DFT results

cubic Zr<sub>2</sub>MoAu (Fm-3m), in the Ti<sub>2</sub>MoAu lattice by r²SCAN => density of states within about 0.2 eV of the Fermi energy 0.646 states/eV per atom, mean Fermi velocity ⟨v<sub>F</sub>⟩ 4.862 10⁵ m/s, direction-averaged Drude plasma frequency 5.798 eV, direction-averaged ρλ 8.403 10⁻¹⁶ Ω m²
tetragonal CoGa<sub>2</sub> (P4/mmm), ε<sub>biax</sub> = -2% in the (110) plane by rev-vdW-DF2 => density of states within about 0.2 eV of the Fermi energy 0.543 states/eV per atom, mean Fermi velocity ⟨v<sub>F</sub>⟩ 5.292 10⁵ m/s, strain energy per atom 8.725 meV atom⁻¹, mean in-plane normal stress in the tension-positive convention -4.652 GPa
cubic NbPt<sub>3</sub> (Pm-3m) by PBEsol => density of states within about 0.2 eV of the Fermi energy 1.341 states/eV per atom, mean Fermi velocity ⟨v<sub>F</sub>⟩ 2.552 10⁵ m/s, arithmetic mean of the Voigt and Reuss shear moduli 89.65 GPa, isotropic Young's modulus in the Voigt–Reuss–Hill (VRH) scheme 242.9 GPa, C11 383.3 GPa, C12 226.6 GPa
tetragonal HfPtAg (I4mm) by OFR2 => density of states within about 0.2 eV of the Fermi energy 0.333 states/eV per atom, mean Fermi velocity ⟨v<sub>F</sub>⟩ 5.819 10⁵ m/s
Ta3MoW4 (P4/mmm) by WC => density of states within about 0.2 eV of the Fermi energy 0.497 states/eV per atom
W3Al2Si4 (C2) by revTPSS => density of states within about 0.2 eV of the Fermi energy 0.411 states/eV per atom
monoclinic NbMoSi<sub>4</sub> (C2/m), at 4.5 GPa by optB88-vdW => density of states within about 0.2 eV of the Fermi energy 0.273 states/eV per atom
rhombohedral Cd<sub>2</sub>Ni<sub>3</sub>Si (R-3m) by LDA (VWN)+SOC => density of states within about 0.2 eV of the Fermi energy 0.403 states/eV per atom
D03 Fe<sub>3</sub>Ga, at 2 GPa by HSE06 => density of states within about 0.2 eV of the Fermi energy 0.372 states/eV per atom, spin polarisation in the vicinity of the Fermi level -41.63 %, largest single-site spin moment (m<sub>max</sub>) 3.193 Bohr magnetons; vs experiment: Fe3Ga (Fm-3m) at ambient pressure: ordered moment = 1.7 μB (for Fe)
RbNaCdF6 (P312) by LDA => density of states within about 0.2 eV of the Fermi energy 1.186 states/eV per atom
cubic ScNi<sub>4</sub>Ag (F-43m) by PBEsol+U => density of states within about 0.2 eV of the Fermi energy 1.069 states/eV per atom
trigonal Co<sub>2</sub>GaGe<sub>2</sub> (P-3m1) by HSE06 => density of states within about 0.2 eV of the Fermi energy 0.229 states/eV per atom, arithmetic mean of the Voigt and Reuss shear moduli 61.50 GPa, isotropic Young's modulus in the Voigt–Reuss–Hill (VRH) scheme 163.3 GPa, C11 213.2 GPa, C12 97.69 GPa, C13 116.6 GPa
rhombohedral TaNbCo<sub>3</sub>Cu (R3m), ε<sub>biax</sub> = +3% in the (0001) plane by LDA (VWN) => density of states within about 0.2 eV of the Fermi energy 1.164 states/eV per atom
hexagonal Ru<sub>5</sub>Ni (P-6m2) by r2SCAN+rVV10 => density of states within about 0.2 eV of the Fermi energy 0.910 states/eV per atom
K3O4F (I4/mmm) by PBEsol => density of states within about 0.2 eV of the Fermi energy 1.215 states/eV per atom, arithmetic mean of the Voigt and Reuss shear moduli 11.95 GPa, isotropic Young's modulus in the Voigt–Reuss–Hill (VRH) scheme 31.31 GPa, C11 46.71 GPa, C12 29.22 GPa, C13 10.75 GPa
Mg4PtZnGe2 (P-6m2) by r2SCAN+SOC => density of states within about 0.2 eV of the Fermi energy 0.377 states/eV per atom
Sn7Sb (I-42m) by LDA => density of states within about 0.2 eV of the Fermi energy 0.463 states/eV per atom
trigonal Ga<sub>2</sub>AlAs<sub>3</sub> (P-3m1) by HSE06 => density of states within about 0.2 eV of the Fermi energy 0.407 states/eV per atom
B19 TiPt, ε<sub>biax</sub> = +1% in the (001) plane by r2SCAN+SOC => density of states within about 0.2 eV of the Fermi energy 0.863 states/eV per atom, mean Fermi velocity ⟨v<sub>F</sub>⟩ 3.463 10⁵ m/s, strain energy per atom 3.912 meV atom⁻¹, mean in-plane normal stress in the tension-positive convention 3.844 GPa
orthorhombic Sc<sub>3</sub>CuGa<sub>2</sub>AlGe<sub>2</sub> (Amm2) by r²SCAN => density of states within about 0.2 eV of the Fermi energy 0.428 states/eV per atom
rhombohedral VRuCoSi<sub>3</sub> (R3m), ε<sub>biax</sub> = -2% in the (0001) plane by WC => density of states within about 0.2 eV of the Fermi energy 0.571 states/eV per atom
TiGe (Immm) by HSE03 => density of states within about 0.2 eV of the Fermi energy 0.435 states/eV per atom
La4Pt (P2/m) by PBEsol+SOC => density of states within about 0.2 eV of the Fermi energy 1.380 states/eV per atom
cubic NbW (Fd-3m) by HSE06 => density of states within about 0.2 eV of the Fermi energy 0.624 states/eV per atom, mean Fermi velocity ⟨v<sub>F</sub>⟩ 7.742 10⁵ m/s
cubic HfPdCuIn (F-43m), ε<sub>biax</sub> = +1.5% in the (110) plane by LDA (VWN) => density of states within about 0.2 eV of the Fermi energy 0.407 states/eV per atom, mean Fermi velocity ⟨v<sub>F</sub>⟩ 5.051 10⁵ m/s
rhombohedral Sb<sub>3</sub>Ga<sub>2</sub>N<sub>4</sub>As (R3m), in the In<sub>3</sub>Ga<sub>2</sub>N<sub>4</sub>As lattice by PBEsol+D3(BJ) (remark: doubtful) => density of states within about 0.2 eV of the Fermi energy 0.225 states/eV per atom
MoPt2-type WPt<sub>2</sub>, at 4 GPa by LAK => density of states within about 0.2 eV of the Fermi energy 0.528 states/eV per atom, mean Fermi velocity ⟨v<sub>F</sub>⟩ 5.865 10⁵ m/s
hexagonal CuAl<sub>2</sub>Si (P6<sub>3</sub>/mmc) by rMS-RPBEl => density of states within about 0.2 eV of the Fermi energy 0.406 states/eV per atom
tetragonal SnTe (P4<sub>2</sub>/mmc) by mTASK => density of states within about 0.2 eV of the Fermi energy 0.501 states/eV per atom
orthorhombic SnSi<sub>4</sub>C (Imm2), at 8 GPa by r2SCAN+SOC => density of states within about 0.2 eV of the Fermi energy 0.211 states/eV per atom
HfNb2TaC4 (P2/m) by LDA => density of states within about 0.2 eV of the Fermi energy 0.329 states/eV per atom
hexagonal Ti<sub>2</sub>In (P6<sub>3</sub>/mmc) by r2SCAN+D3(BJ) => density of states within about 0.2 eV of the Fermi energy 1.165 states/eV per atom